{"formula": "HfWCu", "sg": "P4/nmm", "xc": "PBEsol", "remark": "without LO-TO splitting", "highest-frequency Γ mode without LO–TO splitting [cm-1]": 213}
{"formula": "Na2LiGaI4", "sg": "I4/mmm", "xc": "HISS+SOC", "remark": "without LO-TO splitting", "highest-frequency Γ mode without LO–TO splitting [cm-1]": 205}
{"formula": "VRuPtAu", "sg": "Pmmm", "xc": "PET-OMat-S (machine-learned potential)", "remark": "without LO-TO splitting", "highest-frequency Γ mode without LO–TO splitting [cm-1]": 204}
{"formula": "SrAu2AgAl2", "sg": "P-3m1", "xc": "SevenNet-l3i5 (machine-learned potential)", "remark": "without LO-TO splitting", "highest-frequency Γ mode without LO–TO splitting [cm-1]": 218}
{"formula": "Sn4Se3Te", "sg": "R-3m", "case": "+1.5% (0001) biaxial strain", "xc": "PBEsol", "remark": "without LO-TO splitting", "highest-frequency Γ mode without LO–TO splitting [cm-1]": 153}
{"formula": "CaPb2SnTe4", "sg": "P2/m", "xc": "PBEsol", "remark": "without LO-TO splitting", "highest-frequency Γ mode without LO–TO splitting [cm-1]": 170}
{"formula": "LiCd2GaSe4", "sg": "I-4", "xc": "PBEsol", "remark": "without LO-TO splitting", "highest-frequency Γ mode without LO–TO splitting [cm-1]": 362}
{"formula": "Cd4SSe3", "sg": "Pmn2_1", "case": "1.5 GPa", "xc": "Stillinger-Weber (force field)", "remark": "without LO-TO splitting", "highest-frequency Γ mode without LO–TO splitting [cm-1]": 356}
{"formula": "Zr2PdAl2", "sg": "P4/mbm", "xc": "PET-OMat-S (machine-learned potential)", "remark": "without LO-TO splitting", "highest-frequency Γ mode without LO–TO splitting [cm-1]": 381}
{"formula": "Ta4CuAgAl6", "sg": "C2/m", "xc": "PBEsol", "remark": "without LO-TO splitting", "highest-frequency Γ mode without LO–TO splitting [cm-1]": 358}
{"formula": "Li3MoO3F3", "sg": "R3", "case": "+1% (0001) biaxial strain", "xc": "PBEsol", "remark": "without LO-TO splitting", "highest-frequency Γ mode without LO–TO splitting [cm-1]": 913}
{"formula": "Pb2Zn2S3Se", "sg": "P3m1", "xc": "PBEsol", "remark": "without LO-TO splitting", "highest-frequency Γ mode without LO–TO splitting [cm-1]": 308}
{"formula": "Ruddlesden-Popper Sr3Fe2O6", "xc": "rigid-ion Morse (force field)", "remark": "not the ground state; without LO-TO splitting", "highest-frequency Γ mode without LO–TO splitting [cm-1]": 644}
{"formula": "cubic CaSiO3 perovskite", "sg": "Pm-3m", "xc": "HSE06", "remark": "without LO-TO splitting", "highest-frequency Γ mode without LO–TO splitting [cm-1]": 741}
{"formula": "La2Pt4ZnAg3", "sg": "C222", "case": "+1% (100) biaxial strain", "xc": "SevenNet-l3i5 (machine-learned potential)", "remark": "without LO-TO splitting", "highest-frequency Γ mode without LO–TO splitting [cm-1]": 169}
{"formula": "BaCdGa", "sg": "P6_3/mmc", "case": "constrained to the BaCdSn lattice", "xc": "r2SCAN", "remark": "without LO-TO splitting", "highest-frequency Γ mode without LO–TO splitting [cm-1]": 117}
{"formula": "Y2Cu2GeSn", "sg": "P-6m2", "case": "constrained to the La2Cu2GeSn lattice", "xc": "PBEsol", "remark": "without LO-TO splitting", "highest-frequency Γ mode without LO–TO splitting [cm-1]": 208}
{"formula": "Ga7As2Sb5", "sg": "R3m", "xc": "PBEsol", "remark": "without LO-TO splitting", "highest-frequency Γ mode without LO–TO splitting [cm-1]": 247}
{"formula": "YCo2Ge2", "sg": "I4/mmm", "case": "-3% biaxial strain in the (001) plane", "xc": "PBEsol", "remark": "without LO-TO splitting", "highest-frequency Γ mode without LO–TO splitting [cm-1]": 335}
{"formula": "SrZn2F6", "sg": "P-31m", "case": "[1-100] axis strained by +2%, remaining dimensions unchanged", "xc": "PBEsol", "remark": "without LO-TO splitting", "highest-frequency Γ mode without LO–TO splitting [cm-1]": 428}
{"formula": "open-framework silicon (Si24)", "sg": "Cmcm", "xc": "PBEsol", "remark": "without LO-TO splitting", "highest-frequency Γ mode without LO–TO splitting [cm-1]": 529, "lab value": "Si (diamond cubic, Fd-3m): highest zone-centre phonon 520 cm⁻¹ (single crystal, micro-Raman)"}
{"formula": "TaMo8", "sg": "I4/mmm", "xc": "PBEsol", "remark": "without LO-TO splitting", "highest-frequency Γ mode without LO–TO splitting [cm-1]": 275}
{"formula": "CsKLiSb", "sg": "R3m", "xc": "PET-OMat-S (machine-learned potential)", "remark": "without LO-TO splitting", "highest-frequency Γ mode without LO–TO splitting [cm-1]": 230}
{"formula": "IrAl4", "sg": "R-3m", "xc": "PBEsol", "remark": "without LO-TO splitting", "highest-frequency Γ mode without LO–TO splitting [cm-1]": 358}